First-principles data

HSE06 run on Rb2CaP2O6 [R-3m, no. 166] finished: volume = 15.7 Å³/atom
r2SCAN+rVV10 run on Te7O6F30 [R-3, no. 148] finished: volume = 13.2 Å³/atom
r2SCAN+rVV10 run on chalcopyrite LiGaSe2 finished: volume = 23.0 Å³/atom [expt.: LiGaSe2 (Pna21): volume = 22.98 Å³/atom (diffraction)]
r2SCAN run on Ru4Rh5 [I4/mmm, no. 139] finished: volume = 13.6 Å³/atom